Calculations on ordered Ta0.5Nb0.5ZrSi2 (Pmmm, No. 47) with GGA-PBE yield a lattice constant a of 3.739 Å, a lattice constant b of 4.741 Å, a lattice constant c of 7.638 Å, a density of 6.973 g/cm³ and a mean distance to the nearest neighbour of 2.647 Å.
Calculations on ordered Ba0.75Sr0.25Si2 (Cmmm, No. 65) (-1.6% biaxial strain in the (001) plane) with GGA-PBEsol yield a lattice constant a of 8.195 Å, a lattice constant b of 9.657 Å, a lattice constant c of 7.186 Å, a density of 4.230 g/cm³, a mean distance to the nearest neighbour of 2.707 Å and a shortest distance from Sr to its first shell of neighbours of 3.373 Å.
Calculations on Tb2NiSi2 (C2/m, No. 12) with GGA-PBE yield a lattice constant a of 10.28 Å, a lattice constant b of 4.193 Å, a lattice constant c of 10.10 Å and a β of the conventional cell of 118.5 °.
With PBE+D3(BJ), we obtain for ordered In0.5Ga0.5Te (P-6m2, No. 187) a lattice constant a of 4.191 Å, a lattice constant c of 17.15 Å, a density of 5.599 g/cm³ and a mean distance to the nearest neighbour of 2.694 Å.
With GGA-PBE, we obtain for MnP-type palladium monosilicide (Pnma, No. 62) (+0.75% biaxial strain in the (001) plane) a lattice constant a of 5.658 Å, a lattice constant b of 3.499 Å, a lattice constant c of 6.128 Å, a density of 7.364 g/cm³, a mean distance to the nearest neighbour of 2.460 Å and a shortest distance from Pd to its first shell of neighbours of 2.460 Å. Measurements on PdSi (Pnma) find a = 5.617, b = 3.391, c = 6.153 Å (diffraction, on the paper's own axes). Measurements on unstrained PdSi (MnP type, Pnma) find a density of 7.693 g/cm³ (X-ray density).
Calculations on Y3Al2 (P42/mnm, No. 136) with GGA-PBE yield a lattice constant a of 8.244 Å, a lattice constant c of 7.631 Å, a density of 4.107 g/cm³, a mean distance to the nearest neighbour of 3.006 Å, a shortest distance from Y to its first shell of neighbours of 3.068 Å and a longest distance from Y to its first shell of neighbours of 3.913 Å. Experiment gives it a = 8.239, c = 7.648 Å. Experiment gives Y3Al2 (phase not stated) a density of 4.101 g/cm³ (X-ray density).
With GGA-PBEsol, we obtain for indium monoselenide (I4/mcm, No. 140) a lattice constant a of 7.931 Å, a lattice constant c of 6.729 Å, a density of 6.083 g/cm³, a mean distance to the nearest neighbour of 2.807 Å and a shortest distance from In to another atom of 2.621 Å. When InSe (rhombohedral, R3m) is measured, the density is 5.59 g/cm³.
Calculations on ordered Ta0.5Nb0.5As0.25P0.75 (C2, No. 5) (+2% uniaxial strain along [100]) with r²SCAN yield a lattice constant a of 4.849 Å, a lattice constant b of 11.40 Å, a lattice constant c of 4.752 Å, a density of 9.048 g/cm³, a mean distance to the nearest neighbour of 2.540 Å and a shortest distance from P to its first shell of neighbours of 2.529 Å.
Calculations on ordered Ga1.5Al0.5O3 (Cm, No. 8) (-1.5% biaxial strain in the (010) plane) with GGA-PBEsol yield a lattice constant a of 11.97 Å, a lattice constant b of 3.033 Å, a lattice constant c of 5.688 Å, a density of 5.506 g/cm³, a mean distance to the nearest neighbour of 1.843 Å and a shortest distance from O to its first shell of neighbours of 1.817 Å.
With LDA, we obtain for gamma-P3N5 (Imm2) (-2.4% biaxial strain in the (001) plane) a lattice constant a of 2.547 Å, a lattice constant b of 12.50 Å, a lattice constant c of 4.392 Å, a density of 3.871 g/cm³, a mean distance to the nearest neighbour of 1.655 Å and a shortest distance from N to its first shell of neighbours of 1.566 Å. Experiment gives P3N5 (Imm2) a = 2.613 Å (powder XRD, on the paper's own axes). Experiment gives unstrained P3N5 (γ, Imm2) a density of 3.65 g/cm³.
Calculations on ordered RuGe0.75Si0.25 (R3, No. 146) (-0.75% biaxial strain in the (0001) plane) with r²SCAN yield a lattice constant a of 6.797 Å, a lattice constant c of 8.314 Å, a density of 9.737 g/cm³, a mean distance to the nearest neighbour of 2.427 Å, a shortest distance from Ge to its first shell of neighbours of 2.434 Å and a longest distance from Ge to its first shell of neighbours of 3.002 Å.
With GGA-PBEsol, we obtain for rutile titania (P42/mnm, No. 136) a lattice constant a of 4.594 Å, a lattice constant c of 2.942 Å, a density of 4.270 g/cm³ and a mean distance to the nearest neighbour of 1.944 Å. Experiment gives TiO2 (P42/mnm) a = 4.594 Å (rutile) and a density of 4.2 g/cm³ (rutile).